First-principles data

IrCu₂ in P3̄m1, (0001) in-plane biaxial strain of -4.5%, no out-of-plane cell relaxation / PBEsol (remark: doubtful) / average v_F: 5.547 10⁵ m/s / average in-plane normal stress (+ tensile, − compressive): -37.15 GPa
Ag2TaNbO6 in C2 / r²SCAN (remark: doubtful: the cells may differ in a second way, such as a distortion that only some of them made, so their differences needn't come from the stated change) / theoretical band gap: 1.9 eV
GaVSi₂ in R3m / rev-vdW-DF2 / cell volume per atom: 15 Å^3/atom
ScInAl2N4 in P2/m, +2% biaxial strain in the (001) plane, other dimensions held / PBE / energy relative to the unstrained structure: 12.79 meV/atom / average in-plane normal stress (+ tensile, − compressive): 9.719 GPa
InAlN₂ in P3m1 / PBE0 / theoretical minimum direct band gap: 2.899 eV [experimental value: Al0.5In0.5N (alloy, wurtzite, P63mc): optical gap 2.56 eV (film, sputtered on sapphire, degenerate n-type 10^20-10^21 cm-3, Burstein-Moss shifted)]
HfZrO4 in P21, -2.4% biaxial strain in the (001) plane / CHGNet 0.3.0+D3(BJ) (machine-learned potential) / cell volume per atom: 12 Å^3/atom
GaBP₂ in P3m1 / PBE+D3(BJ) / lowest optical-branch frequency at the BZ center (negative for an imaginary mode): 110.9 1/cm
ZrHf₃Si₄ in Pmm2, under an applied pressure of 3 GPa / MACE-MPA-0 (machine-learned potential) / cell volume per atom: 17 Å^3/atom
BaAl₂ZrO₆ in R32 / PBE / electron effective mass m*: 0.88 m₀
ZrTi₃O₈ in C222, [001] axis strained uniaxially by +1.5% / rigid-ion Morse (force field) / energy relative to the unstrained structure: 1.857 meV/atom / σ (uniaxial, tension positive): 3.262 GPa
Ge₃Si₃N₈ in Pm / PBEsol / hole effective mass (harmonic mean over directions): 1.214 m₀
BaAg₂ZrTe₄ in Cmm2, under an applied pressure of 2 GPa / MACE-MPA-0 (machine-learned potential) (remark: without LO-TO splitting) / highest-frequency Γ mode without LO–TO splitting: 230 1/cm
FeCo₃S₈ in R3̄ / LDA (VWN) / density of states within about 0.4 eV of the Fermi energy: 0.616 states/eV per atom / spin polarisation in the vicinity of the Fermi level: 18.35 % / maximum spin magnetic moment on a single atom: 0.469 Bohr magnetons
niobium nitride in P6₃mc / SCAN / density of states within about 0.2 eV of the Fermi energy: 0.251 states/eV per atom / average v_F: 3.248 10⁵ m/s
Li₂ZrWO₆ in R3 / HSE06@PBE / theoretical minimum direct band gap: 5.016 eV
MgPbGe₂N₄ in Cm, under an applied pressure of 8 GPa / rev-vdW-DF2 / electron effective mass m*: 0.55 m₀
Pb₃ZrTi₂O₉ in Pmm2, biaxial ε_∥ = -0.8%, (001) plane / PET-OMat-S (machine-learned potential) / cell volume per atom: 14 Å^3/atom
cobalt triphosphide skutterudite, (111) in-plane biaxial strain of +1.5%, no out-of-plane cell relaxation / LDA (remark: doubtful) / density of states within about 0.4 eV of the Fermi energy: 0.060 states/eV per atom
SnSi3C2Ge2 in Cmm2 / GFN1-xTB (tight binding) / density of states within about 0.2 eV of the Fermi energy: 0.265 states/eV per atom
Mn₂FePtNi₄ in Pmm2, biaxial ε_∥ = -3%, (010) plane / r²SCAN / density of states within about 0.2 eV of the Fermi energy: 0.591 states/eV per atom / spin polarisation in the vicinity of the Fermi level: -36.33 % / maximum spin magnetic moment on a single atom: 3.561 Bohr magnetons
Zn₂SnSiO₆ in R3, biaxial ε_∥ = -1.2%, (0001) plane / PET-MAD-S 1.6 (machine-learned potential) / cell volume per atom: 10 Å^3/atom
GeBi₃SbTe₇ in P3m1, biaxial ε_∥ = +3%, (0001) plane / rev-vdW-DF2 / energy relative to the unstrained structure: 11.03 meV/atom / average in-plane normal stress (+ tensile, − compressive): 1.802 GPa
Sr₂CdAlBi₄ in I4̄m2, biaxial ε_∥ = -4.5%, (001) plane / PBE / strain component in the direction normal to (001): 7.109 %
PbSnO3 in Pm-3m, on the lattice of PbTiO3 / PBEsol / theoretical minimum direct band gap: 2.936 eV [experimental value: unstrained PbSnO3 (Fd-3m): band gap 2.8 eV (powder, UV-vis diffuse reflectance)]
Ti3Co3Ge2Si in P-6 / SevenNet-l3i5 (machine-learned potential) / cell volume per atom: 13 Å^3/atom
Ga5P4As in Cm / PET-OMAD-S (machine-learned potential) / Debye temperature derived from elastic moduli: 381.2 K
Sn2WSiO8 in R3m, at 2 GPa / PBEsol / electron effective mass m*: 0.69 m₀
YSc₃InN₅ in Cm, [010] axis strained uniaxially by +1.2% / r²SCAN / hole effective mass (harmonic mean over directions): 0.638 m₀
Mg₂CdZn₃O₆ in Cm / PBEsol / electron effective mass m*: 0.19 m₀
BaSrHf2O6 in R3m / HSE06 / theoretical band gap: 5.2 eV
CdZnSSe in P3m1, biaxial ε_∥ = -1.2%, (0001) plane / PBE / cell volume per atom: 24 Å^3/atom
W₃Ru in P2/m / PBE / density of states within about 0.2 eV of the Fermi energy: 0.876 states/eV per atom / average v_F: 4.401 10⁵ m/s